{"formula": "NiSe6V2", "sg": "C2/m, no. 12", "xc": "HISS", "density of states within about 0.2 eV of the Fermi energy [states/eV per atom]": 0.148}
{"formula": "Hf3ZnO", "sg": "Cmcm", "xc": "HISS", "density of states within about 0.2 eV of the Fermi energy [states/eV per atom]": 0.375}
{"formula": "3R-tantalum disulphide", "case": "+1% biaxial strain in the (0001) plane, other dimensions held", "xc": "r2SCAN+rVV10", "density of states within about 0.2 eV of the Fermi energy [states/eV per atom]": 0.770, "average electron speed at the Fermi level [10⁵ m/s]": 2.608}
{"formula": "Mg3TiRh4", "sg": "P4/mmm", "case": "+3.6% uniaxial strain along [001]", "xc": "r2SCAN-L", "density of states within about 0.2 eV of the Fermi energy [states/eV per atom]": 0.395, "uniaxial stress (+ tensile, − compressive) [GPa]": 4.579}
{"formula": "BaCaNbO6Ta", "sg": "F-43m, no. 216", "case": "+1% uniaxial strain along [001]", "xc": "HISS+SOC", "density of states within about 0.2 eV of the Fermi energy [states/eV per atom]": 0.229, "strain energy per atom [meV atom⁻¹]": 1.175, "uniaxial stress (+ tensile, − compressive) [GPa]": 2.956}
{"formula": "Fe2Te", "sg": "Cmcm", "xc": "rVV10", "remark": "doubtful", "density of states within about 0.2 eV of the Fermi energy [states/eV per atom]": 0.724, "max. atomic spin moment ms [Bohr magnetons]": 0.470}
{"formula": "Al5CuIrTi", "sg": "P3m1, no. 156", "xc": "TM", "density of states within about 0.2 eV of the Fermi energy [states/eV per atom]": 0.423}
{"formula": "LaLiMg2", "sg": "Fm-3m, no. 225", "xc": "HSE06", "density of states within about 0.2 eV of the Fermi energy [states/eV per atom]": 0.348, "average electron speed at the Fermi level [10⁵ m/s]": 4.153}
{"formula": "CrMoO6V2", "sg": "R3, no. 146", "case": "-2.4% biaxial strain in the (0001) plane, other dimensions held", "xc": "r2SCAN", "remark": "doubtful", "density of states within about 0.2 eV of the Fermi energy [states/eV per atom]": 0.635, "spin polarization near the Fermi level [%]": -16.50, "max. atomic spin moment ms [Bohr magnetons]": 2.542}
{"formula": "InNiSc2", "sg": "P4/mmm, no. 123", "xc": "r2SCAN", "density of states within about 0.2 eV of the Fermi energy [states/eV per atom]": 0.531, "average electron speed at the Fermi level [10⁵ m/s]": 4.960}
{"formula": "FeIr3", "sg": "P6_3/mmc, no. 194", "xc": "HSE06", "remark": "not the ground state", "density of states within about 0.2 eV of the Fermi energy [states/eV per atom]": 0.606, "spin polarization near the Fermi level [%]": 20.44, "max. atomic spin moment ms [Bohr magnetons]": 3.573}
{"formula": "Sc3GaO", "sg": "C2/c", "xc": "HSE06", "density of states within about 0.2 eV of the Fermi energy [states/eV per atom]": 0.316, "relative total energy (Pm-3m phase taken as zero) [meV atom⁻¹]": 42.31}
{"formula": "MgMnNi2N", "sg": "P4/mmm", "xc": "LDA", "density of states within about 0.2 eV of the Fermi energy [states/eV per atom]": 0.794, "spin polarization near the Fermi level [%]": -27.08, "max. atomic spin moment ms [Bohr magnetons]": 1.222}
{"formula": "Ge3Y", "sg": "Cmcm, no. 63", "xc": "HSE12s", "density of states within about 0.2 eV of the Fermi energy [states/eV per atom]": 0.301}
{"formula": "Cd2FePt3", "sg": "P4/mmm, no. 123", "xc": "WC", "density of states within about 0.2 eV of the Fermi energy [states/eV per atom]": 0.570, "spin polarization near the Fermi level [%]": -52.79, "max. atomic spin moment ms [Bohr magnetons]": 3.089}
{"formula": "MoS6TaW", "sg": "Cm, no. 8", "xc": "rev-vdW-DF2", "density of states within about 0.2 eV of the Fermi energy [states/eV per atom]": 0.330}
{"formula": "BaCaO6ScTi", "sg": "F-43m, no. 216", "xc": "revTPSS", "density of states within about 0.2 eV of the Fermi energy [states/eV per atom]": 0.578}
{"formula": "As2CaLaPd2", "sg": "P-3m1, no. 164", "xc": "vdW-DF3-opt2", "density of states within about 0.2 eV of the Fermi energy [states/eV per atom]": 0.307}
{"formula": "MoNb3W4", "sg": "P4/mmm, no. 123", "case": "-3% uniaxial strain along [110]", "xc": "SCAN+rVV10", "density of states within about 0.2 eV of the Fermi energy [states/eV per atom]": 0.446, "strain energy per atom [meV atom⁻¹]": 13.42, "uniaxial stress (+ tensile, − compressive) [GPa]": -7.495}
{"formula": "AlC2Nb4Ru", "sg": "P-6m2, no. 187", "xc": "LDA", "density of states within about 0.2 eV of the Fermi energy [states/eV per atom]": 0.490}
{"formula": "Ge2Mn2Yb", "sg": "I4/mmm, no. 139", "xc": "r2SCAN", "remark": "not the ground state; 4f moments left out", "density of states within about 0.2 eV of the Fermi energy [states/eV per atom]": 0.396, "spin polarization near the Fermi level [%]": 2.70, "max. atomic spin moment ms [Bohr magnetons]": 3.836, "measured": "ordered moment = 3.03 μB (powder, for Mn, 10 K, neutron diffraction)"}
{"formula": "Fe4MgTi", "sg": "F-43m, no. 216", "case": "-0.5% uniaxial strain along [111]", "xc": "r2SCAN+rVV10", "remark": "doubtful", "density of states within about 0.2 eV of the Fermi energy [states/eV per atom]": 0.988, "spin polarization near the Fermi level [%]": -62.81, "max. atomic spin moment ms [Bohr magnetons]": 2.479, "local orbital moment on the most magnetic species [Bohr magnetons]": 0.047, "strain energy per atom [meV atom⁻¹]": 0.227, "uniaxial stress (+ tensile, − compressive) [GPa]": -1.021}
{"formula": "GeNbTa", "sg": "P-62m, no. 189", "xc": "HSE06", "density of states within about 0.2 eV of the Fermi energy [states/eV per atom]": 0.742}
{"formula": "AuIn2Ni2", "sg": "P3m1, no. 156", "case": "at 4 GPa", "xc": "LDA", "density of states within about 0.2 eV of the Fermi energy [states/eV per atom]": 0.503}
{"formula": "Ag2Pd3Sn", "sg": "C2/m, no. 12", "xc": "r2SCAN", "density of states within about 0.2 eV of the Fermi energy [states/eV per atom]": 0.314}
{"formula": "Zr2Ir3CuSi4", "sg": "P-4m2", "xc": "optPBE-vdW", "density of states within about 0.2 eV of the Fermi energy [states/eV per atom]": 0.452}
{"formula": "AlNi", "sg": "C2/m, no. 12", "case": "+1.5% biaxial strain in the (001) plane", "xc": "LDA", "density of states within about 0.2 eV of the Fermi energy [states/eV per atom]": 0.427}
{"formula": "Ga4NP2Sb", "sg": "P3m1, no. 156", "xc": "AM05", "density of states within about 0.2 eV of the Fermi energy [states/eV per atom]": 0.119}
{"formula": "Rh6SbTa", "sg": "P4/mmm, no. 123", "case": "-3.6% uniaxial strain along [110]", "xc": "r2SCAN", "density of states within about 0.2 eV of the Fermi energy [states/eV per atom]": 0.583, "strain energy per atom [meV atom⁻¹]": 25.02, "uniaxial stress (+ tensile, − compressive) [GPa]": -15.80}
{"formula": "Sc5P4S", "sg": "I4/mmm", "xc": "HISS", "density of states within about 0.2 eV of the Fermi energy [states/eV per atom]": 0.147}
{"formula": "HfMn4Zr", "sg": "F-43m, no. 216", "case": "spins up-up-down-down", "xc": "v2-sregTM", "density of states within about 0.2 eV of the Fermi energy [states/eV per atom]": 0.965}
{"formula": "Ag3Au4Pd", "sg": "I4/mmm, no. 139", "case": "+2.4% biaxial strain in the (001) plane, other dimensions held", "xc": "r2SCAN+D3(BJ)+SOC", "density of states within about 0.2 eV of the Fermi energy [states/eV per atom]": 0.302, "strain energy per atom [meV atom⁻¹]": 17.32, "mean in-plane stress σ∥ (positive = tensile) [GPa]": 6.465}